Computed values

We ran r²SCAN on TaCo2B3 (No. 62) and found that its V/N is 8.8 Å³ per atom.
When VS2 (No. 187) is calculated with r2SCAN+rVV10, the V/N is 17.6 Å³ per atom.
We ran r2SCAN+U+rVV10 on CuGa2(SeO3)4 (P21/c) and found that its V/N is 13.5 Å³ per atom.
When Mg3MoO6 (No. 148) is calculated with HSE06, the V/N is 10.8 Å³ per atom.
We ran PBE0 on YScO3 (No. 73) and found that its V/N is 13.3 Å³ per atom.
When Cu2ZnSiSe3S (Cm) is calculated with HSE06, the V/N is 20.6 Å³ per atom.
We ran r²SCAN on Ti4NbIn3 (No. 139) and found that its V/N is 18.4 Å³ per atom.
We ran PBE0 on ordered Hf0.5Zr0.5O2 (No. 14) and found that its V/N is 12.7 Å³ per atom.
We ran r2SCAN+rVV10 on HfH2S (No. 164) and found that its V/N is 11.9 Å³ per atom.
We ran r²SCAN on defect chalcopyrite HgGa2Se4 (I-4) and found that its V/N is 26.1 Å³ per atom.
When Sc10Ga3Sb3 (No. 189) is calculated with PBEsol, the V/N is 21.2 Å³ per atom.
When SbS2 (C2/m) is calculated with r2SCAN+rVV10, the V/N is 23.9 Å³ per atom.
We ran r2SCAN+rVV10 on CaIn (No. 221) and found that its V/N is 27.8 Å³ per atom.
When Ho2Al3Si2 (No. 12) is calculated with r²SCAN, the V/N is 18.7 Å³ per atom. Measurements on it find a volume of 18.62 Å³/atom (diffraction).
We ran r²SCAN on LuIr7 (No. 225) and found that its V/N is 14.9 Å³ per atom.
We ran r2SCAN+rVV10 on AgVOF4 (P21/c) and found that its V/N is 12.2 Å³ per atom.
We ran HSE06 on PbHg2O4 (No. 55) and found that its V/N is 14.7 Å³ per atom.
We ran r²SCAN on Mn2TiO4 (No. 95) and found that its V/N is 11.4 Å³ per atom. Experimentally, Mn2TiO4 (P4322) has a volume of 11.64 Å³/atom (diffraction).
We ran r2SCAN+rVV10 on Ta8W (I4/mmm) and found that its V/N is 17.6 Å³ per atom.
When Hf2NiN (No. 63) is calculated with r²SCAN, the V/N is 13.9 Å³ per atom.
When Zr5O2 (No. 15) is calculated with r²SCAN, the V/N is 17.1 Å³ per atom.
We ran HSE06 on Sc2TlP (No. 166) and found that its V/N is 22.0 Å³ per atom.
We ran r²SCAN on Cu5Au4Al (No. 2) and found that its V/N is 14.2 Å³ per atom.
We ran r²SCAN on Ta3GaN (No. 63) and found that its V/N is 14.2 Å³ per atom.
We ran r2SCANh on Sc2MoO6 (No. 136) and found that its V/N is 11.6 Å³ per atom.
We ran r²SCAN on BaPdAs (No. 198) and found that its V/N is 26.1 Å³ per atom.
We ran r2SCAN+U on Ca3V2Si3O12 (No. 230) and found that its V/N is 11.0 Å³ per atom.
We ran r²SCAN on Gd2ScNbO7 (Imma) and found that its V/N is 12.9 Å³ per atom.
When ordered Mg0.5Zn0.5Se (No. 31) is calculated with HSE06, the V/N is 24.7 Å³ per atom.
We ran r2SCAN+rVV10 on ordered Mg0.5Zn0.5SnSb2 (No. 82) and found that its V/N is 32.7 Å³ per atom.
When Pa5Zn (C2/m) is calculated with r²SCAN, the V/N is 23.0 Å³ per atom.
When SrCuF4 (No. 140) is calculated with r2SCAN+U, the V/N is 14.1 Å³ per atom. When it is measured, the volume is 14.16 Å³/atom (diffraction).